Simulation summary

According to optB88-vdW, CdHgS2 (I-42d, no. 122) has a lowest optical phonon at the zone centre (negative if imaginary) of 19.64 cm⁻¹.

According to mBEEF, LaAgAu3 (Imm2, no. 44) has a volume of 21.4 Å³/atom.

At the r²SCAN level, SrSnV2O8 (P-3m1, no. 164) (biaxially strained by -3% in the (11-20) plane) shows a lowest optical phonon at the zone centre (negative if imaginary) of -57.46 cm⁻¹, a mean electronic relative permittivity of 3.490 and a long-wavelength refractive index (mean over directions) of 1.868.

According to r²SCAN, HfAuCuAl (F-43m, no. 216) (lattice fixed to that of HfIrCuAl) has a density of states within about 0.2 eV of the Fermi level of 0.288 states/eV per atom, a mean Fermi velocity of 7.794 10⁵ m/s, a Drude plasma energy (mean over directions) of 5.732 eV and a resistivity times mean free path, ρλ (mean over directions) of 12.73 10⁻¹⁶ Ω m².

According to r²SCAN, PtS (P42/mmc) (-1.5% uniaxial strain along [100]) has a calculated band gap of 0.72 eV. In the lab, PtS (tetragonal, B17, P42/mmc) shows a band gap of 0.64 eV (polycrystal, thermal gap, p-type).

At the optB86b-vdW level, W2Cu3Zn (P4/mmm, no. 123) (lattice fixed to that of W2Ir3Zn) shows a density of states within about 0.2 eV of the Fermi level of 0.441 states/eV per atom.

According to LDA, Cs3As2Cl9 (P-3m1, no. 164) has a volume of 26.2 Å³/atom.

At the optB88-vdW level, RbInW2O8 (P-3m1, no. 164) shows a calculated band gap of 4.65 eV.

According to r²SCAN, Au2ZnSiS4 (I-42m, no. 121) has a density of 6.252 g/cm³, a mean distance to the nearest neighbour of 2.265 Å, a lattice constant a of 5.288 Å, a lattice constant c of 11.70 Å and a mean distance from the Au site to its 4 nearest neighbours of 2.507 Å.

According to r2SCAN+D3(BJ), PbBrI (R-3m, no. 166) (biaxially strained by -2% in the (0001) plane) has an energy relative to the unstrained cell of 2.866 meV/atom and a mean in-plane stress, positive in tension of -0.599 GPa.

According to r²SCAN, RuPd5 (P-62m, no. 189) (-1.5% axial strain in the [11-20] direction) has a volume of 14.6 Å³/atom.

At the r2SCAN+rVV10 level, Pb3Te4 (R-3m, no. 166) shows a density of states within about 0.2 eV of the Fermi level of 0.632 states/eV per atom.

According to GGA-PBEsol, TaTiW2 (Imm2, no. 44) has a volume of 16.1 Å³/atom.

At the mBEEF level, Sr2Au2ZnSi5 (Amm2) (-1% uniaxial strain along [100]) shows a density of states within about 0.2 eV of the Fermi level of 0.360 states/eV per atom, an energy relative to the unstrained cell of 0.618 meV/atom and a uniaxial stress, positive in tension of -0.863 GPa.

According to PET-OMat-S+D3(BJ) (machine-learned potential), baddeleyite-type NbNO (P21/c) has a volume of 10.9 Å³/atom. When it is measured, the volume is 10.65 Å³/atom (diffraction).

At the HSE level, LiZn2GaCd (I-4m2) (remark: doubtful: it relaxed to a cell whose proportions differ from the given one's by over 8%) shows a volume of 20.0 Å³/atom.

At the LDA level, B2CSe (I-42d, no. 122) shows a mean electron mass of 0.32 m_e.

According to HSE, In3BP3As (R3m) has a calculated band gap of 0.00 eV.

According to LDA, In5AlP4Sb2 (P3m1) has an energy of formation of -0.17 eV/atom.

At the GGA-PBEsol level, K2AuSb (Cmcm, no. 63) shows a calculated band gap of 0.90 eV.

According to GGA-PBEsol, YRhIn2 (Cmcm) (remark: doubtful) has a density of states within about 0.2 eV of the Fermi level of 0.542 states/eV per atom.

At the HISS level, CuC2N2Se2 (P-1, no. 2) (lattice fixed to that of CuC2N2S2) shows a largest spin moment on one atom of 0.622 μB.

According to r2SCAN+D3(BJ), CdZn3Te4 (P-4m2, no. 115) (biaxially strained by -1.6% in the (001) plane) has a mean electronic relative permittivity of 7.800 and a long-wavelength refractive index (mean over directions) of 2.793.

At the GGA-PBEsol level, BaAu3Ga (I4mm) (on the lattice of BaAu3Si) shows a resistivity times mean free path, ρλ (along c) of 20.46 10⁻¹⁶ Ω m².